Computed values

compound  symmetry  case  theory  result  observed
ordered Mg0.5Zn0.5O  I4_1/amd  -  QSGW with the vertex  vertex-corrected QSGW band gap 5.16 eV; minimum vertical gap E_g,dir at the vertex-corrected QSGW level 6.35 eV  Mg0.5Zn0.5O (alloy, P63mc): band gap 4.5 eV (film)
calcium-ferrite-type CaGa2O4  -  -  HSE06  calculated E_g^dir 5.18 eV; calculated electronic band gap E_g with SOC included 5.08 eV  -
Al3Hf2Ni  R-3m  -  r²SCAN  formation energy from the elements -0.6 eV/atom  -
BaRh4Al4  P4/mmm  -  r²SCAN  shear modulus μ 61 GPa; elastic modulus (E) 148 GPa  -
AsCu3SeTe3  R3m  -  r²SCAN  shear modulus μ 18 GPa; elastic modulus (E) 49 GPa  -
F4O2SnTi  P-1  (001) surface  r2SCAN+rVV10  IE (semilocal DFT) 10.22 eV; electron affinity at the semilocal level 6.20 eV  -
Nb6O  Fddd  -  r²SCAN  formation energy from the elements -0.6 eV/atom  -
ScHf6N8  Fm-3m  neutral N vacancy  r2SCAN with the RPA's correction  N vacancy formation energy with RPA correction 3.70 eV  -
ordered Cd1.5Zn3.5Cl8  Pm  -  DD-r2SCANH with spin-orbit coupling  smallest vertical gap relative to the band gap E_g, both from DD-r2SCANH 0.12 eV  -
Cu14H16HfNi15  P4  -  r²SCAN  formation energy from the elements 0.0 eV/atom  -
Cu15Ir8O30Sc7  C2/m  -  HSE06  calculated band gap 2.8 eV  -
MgPt7  Fm-3m  -  r²SCAN  D_calc 18.96 g/cm^3; E_compound − E_competing phases -18 meV atom⁻¹; cohesion energy 5.53 eV/atom; DOS at E_F 1.14 per eV per atom  -
As4O6  P6_3/mmc  -  HSE06  calculated E_g^dir 5.17 eV  As4O6 (monoclinic, P21/c): band gap 4.0 eV
NaS2Sb  R-3  -  HSE06  formation energy from the elements -0.7 eV/atom  -
Ag2P5Rb13  P6_3/mmc  -  r2SCAN+rVV10  formation energy from the elements -0.3 eV/atom  -
CaSn  Cmcm  (101) surface  PBEsol  work function 3.7 eV  -